Simulation summary

LDA gives Cs4AuCl3 (Pm-3m, cubic) an average volume per atom of 38.7 Å³ per atom.
rVV10 predicts that Si2Se (P2_1/m, monoclinic) has an average volume per atom of 23.3 Å³ per atom.
SevenNet-l3i5 (machine-learned potential) predicts that Sc3TiIn4 (I4/mmm, tetragonal) has an average volume per atom of 21.9 Å³ per atom.
PBEsol gives HfAu (P4/mmm, tetragonal) an average volume per atom of 18.7 Å³ per atom.
r2SCAN+rVV10 predicts that SnPbCl2I2 (P-1, triclinic) has an average volume per atom of 34.9 Å³ per atom.
r2SCAN+D3(BJ) gives Na2TlNbO4 (I-42m, tetragonal) (under biaxial strain of -3% in the (001) plane) an average volume per atom of 16.1 Å³ per atom.
PBEsol gives rock-salt tin arsenide (under 3 GPa) an average volume per atom of 22.5 Å³ per atom.
rigid-ion Morse (force field) gives ScMg3AlO6 (R3m, rhombohedral) an average volume per atom of 11.2 Å³ per atom.
r²SCAN gives Ti4RhPd (P4/mmm, tetragonal) an average volume per atom of 15.6 Å³ per atom.
MACE-MPA-0 (machine-learned potential) gives MnNi4 (I4/m, tetragonal) an average volume per atom of 11.3 Å³ per atom.
r²SCAN gives B1 cadmium oxide (under biaxial strain of -1.6% in the (001) plane) an average volume per atom of 12.8 Å³ per atom. Experimentally, unstrained CdO (Fm-3m) has a volume of 12.95 Å³/atom (diffraction).
r²SCAN predicts that SrCd2InSn (Fmm2, orthorhombic) has an average volume per atom of 27.7 Å³ per atom.
HSE06 predicts that YHfNO2 (I212121) has an average volume per atom of 12.9 Å³ per atom.
MACE-MPA-0 (machine-learned potential) gives GaPO4 (C2221) an average volume per atom of 15.5 Å³ per atom. Measurements on it find a volume of 13.89 Å³/atom (diffraction).
LDA predicts that B20 nickel monosilicide (uniaxial [111] strain of -2.4%) has an average volume per atom of 10.8 Å³ per atom. In experiments on unstrained NiSi (Pnma), the volume is 12.10 Å³/atom (diffraction).
BEEF-vdW gives ordered GaP0.2As0.2Sb0.6 (R3m, rhombohedral) an average volume per atom of 27.4 Å³ per atom.
optB88-vdW predicts that HSF (P2_12_12_1, orthorhombic) (remark: doubtful: it relaxed to a cell whose proportions differ from the given one's by over 8%) has an average volume per atom of 11.8 Å³ per atom.
rMS-RPBEl predicts that ordered Si0.5Sn0.5 (P-6m2, hexagonal) (under 1.5 GPa) has an average volume per atom of 26.9 Å³ per atom.
PBEsol gives MgLaNi2Ga2 (P-3m1, trigonal) an average volume per atom of 17.6 Å³ per atom.
r2SCAN+D3(BJ) gives HgSe (mercury selenide) (Pnma, orthorhombic) an average volume per atom of 27.6 Å³ per atom. Measurements on HgSe (F-43m) find a volume of 27.98 Å³/atom (diffraction).
r²SCAN predicts that TlBiS2 (thallium bismuth sulfide) (R-3m, rhombohedral) has an average volume per atom of 27.3 Å³ per atom. Measurements on it find a volume of 26.59 Å³/atom (295 K, diffraction).
HSE06+D3(BJ) predicts that ordered Al0.5In0.5SiS3 (Cm, monoclinic) (uniaxial [100] strain of -1.2%) has an average volume per atom of 20.0 Å³ per atom.
LDA predicts that ZrPd2Ga (Fm-3m, cubic) has an average volume per atom of 15.7 Å³ per atom.
PBEsol gives Ca2BiTaO6 (R-3, rhombohedral) an average volume per atom of 13.9 Å³ per atom.
PBEsol predicts that V2TaCrNb2C6 (C2, monoclinic) (remark: not the ground state) has an average volume per atom of 9.9 Å³ per atom.
r²SCAN predicts that GeSn2C3 (P3m1, trigonal) has an average volume per atom of 14.7 Å³ per atom.
r²SCAN predicts that BaPtNiAs2 (I-4m2) has an average volume per atom of 21.5 Å³ per atom.
MACE-MPA-0 (machine-learned potential) predicts that O3-sodium ferrite (remark: not the ground state) has an average volume per atom of 11.3 Å³ per atom. In the lab, NaFeO2 (Pna21) shows a volume of 13.60 Å³/atom (diffraction).
r²SCAN gives alpha-tin monosulfide (under biaxial strain of -1.5% in the (001) plane) an average volume per atom of 25.4 Å³ per atom. Experiment gives unstrained SnS (Pnma) a volume of 24.19 Å³/atom (diffraction).
MACE-MPA-0 (machine-learned potential) predicts that Ru2Ni (I4/mmm, tetragonal) has an average volume per atom of 13.1 Å³ per atom.
PET-OMAD-S (machine-learned potential) gives Cs2Ag2HfSe3S (P1, triclinic) an average volume per atom of 29.8 Å³ per atom.
PBEsol predicts that LaRhP (I4_1md, tetragonal) has an average volume per atom of 19.9 Å³ per atom.